First-principles data

* CdGeSeTe [R3m, #160]: MACE-MPA-0 (machine-learned potential) formation energy -0.28 eV per atom
* alpha-quartz silica [P3221, #154]: PBEsol+D3 formation energy -2.85 eV per atom [measured: formation enthalpy -911 kJ/mol, or -3.15 eV/atom (α-quartz, 298 K)]
* ordered Sn0.5Ge0.5O2 [Pmn21, #31]: PBEsol (remark: doubtful: it includes the strain energy of another functional's geometry) formation energy -1.71 eV per atom
* Ru2N [R-3m]: PBE formation energy 0.54 eV per atom
* ZnSnO3 (zinc metastannate) [P2/c, #13]: rev-vdW-DF2 (remark: doubtful: it includes the strain energy of another functional's geometry) formation energy -1.57 eV per atom
* stannite copper manganese tin sulfide [I-42m, #121]: PBE (remark: doubtful: it includes the strain energy of another functional's geometry) formation energy -0.40 eV per atom
* GaNbO4 (gallium niobate) [Cmmm, #65]: MACE-MPA-0 (machine-learned potential) formation energy -2.38 eV per atom
* Cr3NiO6 [R3, #146]: PBE (remark: not the ground state) formation energy -1.68 eV per atom
* PtGe (platinum monogermanide) [P63mc, #186]: vdW-DF-cx formation energy -0.13 eV per atom [measured: PtGe (Pnma): formation enthalpy -90.79 kJ/mol, or -0.4705 eV/atom (direct synthesis calorimetry)]
* TaSiC2 [P3m1, #156]: PBE (remark: doubtful: it includes the strain energy of another functional's geometry) formation energy 0.00 eV per atom
* TaTe4 (tantalum tetratelluride) [P4/mcc, #124]: PBEsol formation energy -0.27 eV per atom
* SnC2O6 [C222]: PBEsol formation energy -0.92 eV per atom
* Ti2SnO6 [C222, #21]: PBEsol formation energy -2.44 eV per atom
* ZnPbBi2 [P4/mmm, #123]: PBEsol formation energy 0.14 eV per atom
* ordered In0.5Ga0.5AlO3 [R3, #146]: LDA (remark: doubtful: it includes the strain energy of another functional's geometry) formation energy -2.60 eV per atom
* ordered PtS0.5Se0.5Te [P3m1, #156]: rev-vdW-DF2 formation energy -0.37 eV per atom
* TaCo2Al [P4/mmm, #123]: PBE formation energy -0.39 eV per atom
* ordered Cd0.5Zn0.5Se [R-3m, #166]: PET-OMAD-S (machine-learned potential) formation energy -0.44 eV per atom
* NbPBr [P-6m2, #187]: vdW-DF-C09 (remark: doubtful: it includes the strain energy of another functional's geometry) formation energy -0.58 eV per atom
* Ho5Co2Hg2In2 [Pbam]: PBE formation energy -0.40 eV per atom
* Pb4SiIBr3 [P-43m, #215]: rSCAN (remark: doubtful: it includes the strain energy of another functional's geometry) formation energy -0.15 eV per atom
* LiY2ZnIn2 [P-6m2]: PET-OMat-S (machine-learned potential) formation energy -0.41 eV per atom
* Mg2SnS3 [Immm, #71]: PBEsol formation energy -1.08 eV per atom
* HfSi5Ge5C [Cm, #8]: PET-OMAD-S (machine-learned potential) formation energy 0.06 eV per atom
* Sr4RhNbO8 [C2/m, #12]: MACE-MPA-0 (machine-learned potential) formation energy -2.62 eV per atom
* Sr2RhO4 [I4/mmm]: LAK (remark: doubtful: it includes the strain energy of another functional's geometry) formation energy -2.29 eV per atom
* CdZn5O6 [P-4m2, #115]: PBE formation energy -1.35 eV per atom
* Na2LiSc3S6 [P2/m, #10]: PBEsol (remark: doubtful: it includes the strain energy of another functional's geometry) formation energy -1.63 eV per atom
* ordered Sc0.5Al0.5N [P4/mmm, #123]: PBEsol formation energy -1.59 eV per atom
* Cd2SnS2Te [Imm2, #44]: PET-OMat-S (machine-learned potential) formation energy -0.38 eV per atom
* CrMnO4 [P21/m]: PBEsol formation energy -1.83 eV per atom
* ScNbMo2 [P2/m, #10]: PET-MAD-S 1.6 (machine-learned potential) formation energy 0.08 eV per atom